Compound; Space group; Case; observed; Functional; Remark; Highest zone-center phonon frequency [cm⁻¹]
β-quartz SiO2; -; biaxially strained by +3% in the (10-10) plane, cell otherwise fixed; unstrained SiO2 (P42/mnm): highest zone-centre phonon 966.2 cm⁻¹ (Raman); PBEsol; without LO-TO splitting; 1120
Hf3NbO8; Cmmm; -; -; MACE-MPA-0 (machine-learned potential); without LO-TO splitting; 656
PbBeS2; I4/mcm; -; -; PBE; without LO-TO splitting; 472
CsCl-type AgLa; Pm-3m; -; -; PBE; without LO-TO splitting; 95
cubic SrF2; -; -; highest zone-centre phonon 383 cm⁻¹ (fluorite, 300 K); PBEsol; without LO-TO splitting; 287
Ga2Al2As3Sb; Pm; -; -; PBEsol; without LO-TO splitting; 360
AgLiS; Cmcm; -; -; MACE-MPA-0+D3(BJ) (machine-learned potential); without LO-TO splitting; 391
NbCoTe2; -; isolated sheet; -; MACE-MPA-0 (machine-learned potential); without LO-TO splitting; 249